| Formula | Symmetry | Case | lab value | Theory | Result |
|---|---|---|---|---|---|
| lead(II) selenide (PbSe) | Fm-3m | constrained to the PbS lattice | unstrained PbSe (Fm-3m): longitudinal speed of sound 3200 m/s (300 K, ultrasonic pulse-echo); unstrained PbSe (NaCl type, Fm-3m): transverse speed of sound 1760 m/s; unstrained PbSe (rock-salt, Fm-3m): Debye temperature 141 K | PET-OMAD-S (machine-learned potential) | polycrystalline longitudinal sound velocity 3.463 km s⁻¹; transverse sound velocity vt of the polycrystalline aggregate 1.655 km s⁻¹; elastic-constant Debye temperature TD 187.7 K |
| ordered Ge0.5Si0.5O2 | Cmmm | - | - | PBEsol | mean atomic volume 8.6 Å³/atom |
| R8 Sn | R-3 | at 2.5 GPa | Sn (α, Fd-3m) at ambient pressure: band gap 0.0 eV (0 K) | optB88-vdW | theoretical energy band gap 0.00 eV |
| SnSe2 | P-3m1 | on the lattice of SnS2 | unstrained SnSe2 (1T layered hexagonal (trigonal), P-3m1): band gap 1.0 eV (optical absorption) | SCAN | theoretical energy band gap 0.30 eV |
| RhNi2Cu2 | I4/mmm | - | - | PBEsol | total magnetic moment per atom 0.29 μ_B/atom |
| La2ZnSiO6 | P4/mmm | - | - | PBE | theoretical smallest valence-to-conduction band gap at the same k-point 1.655 eV |
| cadmoselite (cadmium selenide) | - | - | hole mass 0.6 m_e | LDA | hole effective mass (harmonic mean over directions) 0.131 mₑ |
| hexagonal lutetia | - | -0.75% equibiaxial strain in (0001) | - | PET-OMat-S (machine-learned potential) | lowest q = 0 optical phonon frequency ν_opt (minus sign if imaginary) 100.7 cm-1 |